Calculated properties

According to hybrid DFT (HSE06), BaCaNb₂O₆ (P4/mmm) has a computed bandgap energy of 0.00 eV.
According to DFT (LDA), ZrTiO4 (P-4m2) has a computed bandgap energy of 2.33 eV. Experimentally, ZrTiO4 (alloy, Pbcn) has a band gap of 3.65 eV (diffuse reflectance at room temperature).